Simulation summary

RPBE predicts that Ba2In2Se5 (Pbca) has a lattice constant a of 12.715 Å, a lattice constant b of 14.183 Å and a lattice constant c of 13.679 Å. In experiments on it, a = 12.225, b = 13.657, c = 13.182 Å (diffraction, on the paper's own axes).

AM05 gives Fe3Al2Si4 (Cmcm) a lattice constant a of 3.624 Å, a lattice constant b of 12.090 Å and a lattice constant c of 9.955 Å. Experimentally, Fe3Al2Si4 (Cmcm) has a = 3.669, b = 12.385, c = 10.147 Å (293 K, diffraction, on the paper's own axes).

vdW-DF3-opt2 predicts that wurtzite zinc monoxide (P6_3mc) has a lattice constant a of 3.249 Å and a lattice constant c of 5.254 Å. As measured, ZnO (P63mc) has a = 3.252, c = 5.203 Å.

optB88-vdW predicts that Cr5B3 (I4/mcm) has a lattice constant a of 5.435 Å and a lattice constant c of 9.940 Å. In experiments on Cr5B3 (I4/mcm), a = 5.46 Å (Cr5B3 type).

PBE0 gives GdRh2 (Fd-3m) a lattice constant a of 7.510 Å. When it is measured, a = 7.525 Å (MgCu2 type).

r2SCAN+D3 predicts that ScF3 (Pm-3m) has a lattice constant a of 4.024 Å. In experiments on it, a = 4.011 Å (ReO3 type, 298 K).

r2SCAN predicts that rock-salt VN (Fm-3m) has a lattice constant a of 4.151 Å. In experiments on it, a = 4.13 Å (B1 (rock-salt), approximate composition).

PBE+D3 predicts that chalcopyrite copper indium disulfide (I-42d) has a lattice constant a of 5.505 Å and a lattice constant c of 11.096 Å. In the lab, it shows a = 5.52, c = 11.06 Å (chalcopyrite).

revPBE predicts that TmPt3 (Pm-3m) has a lattice constant a of 4.110 Å. Experiment gives it a = 4.042 Å (ordered Cu3Au type).

PBE+D3 predicts that spessartine garnet Mn3Al2Si3O12 (remark: D3 may have made this false) has a lattice constant a of 11.638 Å. In the lab, it shows a = 11.61 Å (spessartite).

PBEsol predicts that L12 PdAu3 (Pm-3m) has a lattice constant a of 4.027 Å.

BEEF-vdW predicts that A15 vanadium-gallium (Pm-3n) has a lattice constant a of 4.791 Å. Experimentally, it has a = 4.815 Å (Cr3Si type (A15)).

revTPSS predicts that Re3B (Cmcm) has a lattice constant a of 2.881 Å, a lattice constant b of 9.310 Å and a lattice constant c of 7.260 Å. As measured, it has a = 2.89, b = 9.313, c = 7.258 Å (diffraction, on the paper's own axes).

RPBE gives Bi2ZnB2O7 (bismuth zinc oxyborate) (Pba2) a lattice constant a of 11.097 Å, a lattice constant b of 11.316 Å and a lattice constant c of 5.002 Å. In experiments on Bi2ZnB2O7 (Pba2), a = 10.823, b = 11.016, c = 4.884 Å (293 K, diffraction, on the paper's own axes).

r2SCAN+rVV10 gives InI (indium monoiodide) (Cmcm) a lattice constant a of 4.831 Å, a lattice constant b of 12.653 Å and a lattice constant c of 4.711 Å. As measured, it has a = 4.75, b = 12.76, c = 4.91 Å (diffraction, on the paper's own axes).

SCAN gives Al (Fm-3m) a lattice constant a of 4.004 Å. Measurements on it find a = 4.05 Å (99.5% purity).

rVV10 predicts that hexagonal dinickel phosphide has a lattice constant a of 5.916 Å and a lattice constant c of 3.399 Å. Measurements on Ni2P (P-62m) find a = 5.893, c = 3.402 Å (powder X-ray diffraction).

rev-vdW-DF2 gives wurtzite zinc monosulfide a lattice constant a of 3.819 Å and a lattice constant c of 6.272 Å. Experimentally, it has a = 3.823, c = 6.256 Å (2H wurtzite, pure end member of linear composition fit).

rev-vdW-DF2 predicts that iseite (Mn2Mo3O8) has a lattice constant a of 5.799 Å and a lattice constant c of 10.139 Å. In experiments on it, a = 5.795 Å (Zn2Mo3O8 type, hexagonal).

r2SCAN0 gives Na2CdGe2Se6 (Cc) a lattice constant a of 7.659 Å, a lattice constant b of 13.237 Å, a lattice constant c of 12.169 Å and a cell angle β of 98.59 degrees.

vdW-DF3-opt2 predicts that CsSbS2 (P2_1/c) has a lattice constant a of 7.504 Å, a lattice constant b of 9.728 Å, a lattice constant c of 7.158 Å and a cell angle β of 102.38 degrees. In experiments on it, a = 7.715, c = 7.059 Å (structure determination, on the paper's own axes).

PBE+U predicts that BiMg2VO6 (Pnma) has a lattice constant a of 12.451 Å, a lattice constant b of 5.511 Å and a lattice constant c of 7.998 Å.

HSE06 gives K2SiO3 (potassium metasilicate) (P2_1/c) (remark: it relaxed far from the starting structure) a lattice constant a of 6.265 Å, a lattice constant b of 13.208 Å, a lattice constant c of 15.779 Å and a cell angle β of 108.14 degrees.

PBE+D3 predicts that NaCl-type lithium bromide has a lattice constant a of 5.379 Å. In experiments on it, a = 5.5 Å (rock-salt, powder X-ray diffraction).